Task: estimate the PBEsol+SOC result for CoNi8 [No. 139].
Answer: computed VBM–CBM gap 0.0 eV

Task: estimate the PBEsol result for Ca4Se3Te [No. 166].
Answer: Debye temperature Θ_D from the average sound velocity 309.4 K

Q: What does PET-OMAD-S (machine-learned potential) give for cesium monoxide [No. 225]?
A: The V/N is 29 Å³ per atom.
When Cs2O (R-3m) is measured, the volume is 33.10 Å³/atom (diffraction).

Q: What does HSE06+D3(BJ) give for Ca2GeI6 [No. 166]?
A: The formation energy per atom is -1.6 eV/atom.

Q: What does PBEsol+DMFT give for LaZrCo2Si2 [P-3m1]?
A: The computed VBM–CBM gap is 0.0 eV.

Task: estimate the GW (G0W0@HSE06) result for MgCuGaSe3 [Cm].
Answer: computed smallest direct gap 1.501 eV

Task: estimate the r2SCAN result for InAl3N3As [Pm] (at 8 GPa).
Answer: lowest Γ-point phonon frequency excluding acoustic modes (imaginary reported as negative) 80.61 cm-1

Q: What does PBEsol+DMFT give for F2LiMn3S4 [No. 164] (-2% axial strain in the [11-20] direction)?
A: The maximum long-time d-shell magnetic moment in the paramagnetic phase is 4.630 μ_B and the largest instantaneous d-shell magnetic moment is 4.669 μ_B.

Task: estimate the r2SCAN+rVV10 result for MoS2Se2W [No. 8].
Answer: V/N 19 Å³ per atom

Task: estimate the mBEEF result for Cd2HgMgS2Se2 [No. 6] (remark: doubtful).
Answer: hole conductivity effective mass (directional harmonic mean) 0.366 mₑ

Q: What does r2SCAN+rVV10 give for Ge2S2Se4Te [No. 5] (remark: without LO-TO splitting)?
A: The highest optical phonon frequency at Γ is 320 cm-1.

Q: What does PET-MAD-S 1.6 (machine-learned potential) give for KN2Ta [No. 122]?
A: The lowest Γ-point phonon frequency excluding acoustic modes (imaginary reported as negative) is 76.14 cm-1.

Task: estimate the SOGGA11 result for AuCaHg3 [No. 107].
Answer: V/N 26 Å³ per atom

Q: What does r2SCAN give for PdRhTi4 [No. 123]?
A: The ρλ product along [001] is 23.96 10⁻¹⁶ Ω m².

Task: estimate the PET-MAD-S 1.6 (machine-learned potential) result for AlGaIn2Te6 [No. 1].
Answer: bulk modulus 23 GPa

Q: What does SevenNet-l3i5 (machine-learned potential) give for CuGeInS4 [No. 82] (biaxial ε_∥ = +2%, (100) plane)?
A: The V/N is 23 Å³ per atom.

Q: What does PBEsol give for Zr2TiCu [P4/mmm]?
A: The formation energy per atom is -0.1 eV/atom.

Q: What does PET-OMat-S (machine-learned potential) give for BaMgSe3Zn [No. 63]?
A: The G_H is 16.46 GPa, the E_Hill is 42.97 GPa, the ω_max(Γ) of the simulation cell is 249.1 cm-1, the ν_H is 0.305, the longitudinal wave speed c_L in a polycrystal is 3.445 km/s and the S-wave velocity of the polycrystalline material is 1.823 km/s.

Task: estimate the revTPSS result for NTaTe [No. 166] (remark: doubtful: it includes the strain energy of another functional's geometry).
Answer: formation energy per atom -0.7 eV/atom

Task: estimate the rVV10 result for Nb2S8SnTi [No. 2] (+1.5% axial strain in the [001] direction).
Answer: V/N 22 Å³ per atom

Q: What does LDA give for In2S3 [R-3]?
A: The computed smallest direct gap is 0.450 eV.
In the lab, In2S3 (β, I41/amd) shows a smallest direct gap of 2.03 eV (300 K, optical).

Q: What does PBEsol give for LiNbO3-type magnesium metatitanate ((10-10) biaxial strain, ε_∥ = +2%, ε_⊥ = 0)?
A: The lowest Γ-point phonon frequency excluding acoustic modes (imaginary reported as negative) is 226.9 cm-1, the mean electronic dielectric constant ε_∞ is 5.045 and the n_∞ (orientational average) is 2.246.
In experiments on unstrained MgTiO3 (geikielite (hexagonal), R-3), the refractive index is 2.19 (mean index).

Task: estimate the PET-OMat-S (machine-learned potential) result for hR24-tungsten triboride.
Answer: single-crystal elastic constant C44 245.8 GPa, ν_H 0.197, longitudinal wave speed c_L in a polycrystal 7.863 km/s, S-wave velocity of the polycrystalline material 4.832 km/s and Debye temperature Θ_D from the average sound velocity 756.6 K

Q: What does PBEsol give for LaO6SrZr2 [No. 121]?
A: The DOS near E_F (about ±0.2 eV) is 0.359 states/eV per atom.

Q: What does optB88-vdW give for strontium telluride [No. 194] (at a pressure of 3 GPa)?
A: The computed VBM–CBM gap is 1.9 eV.
Measurements on SrTe (Fm-3m) at ambient pressure find a smallest direct gap of 3.6 eV (optical spectroscopy).

Q: What does HSE06 give for Pb2S3SeSn2 [No. 8]?
A: The V/N is 27 Å³ per atom.

Task: estimate the PBEsol result for Ga4Ge3P4Si [No. 8].
Answer: formation energy per atom -0.2 eV/atom

Q: What does PBEsol give for lead(II) telluride [No. 194] (biaxial ε_∥ = +1.2%, (11-20) plane)?
A: The strain energy per atom is 1.981 meV per atom and the average in-plane normal stress (+ tensile, − compressive) is 0.784 GPa.

Task: estimate the TASK result for Zr2SnS2Se4 [P3m1].
Answer: computed smallest direct gap 1.585 eV

Task: estimate the LDA result for CuSnBi [F-43m] (remark: without LO-TO splitting).
Answer: highest optical phonon frequency at Γ 112 cm-1

Task: estimate the HSE06 result for Ge9C [R3m] (-1.6% uniaxial strain along [0001]).
Answer: V/N 21 Å³ per atom

Q: What does HSE03+SOC give for Ti4C2SSe [P-6m2]?
A: The DOS near E_F (about ±0.2 eV) is 0.234 states/eV per atom.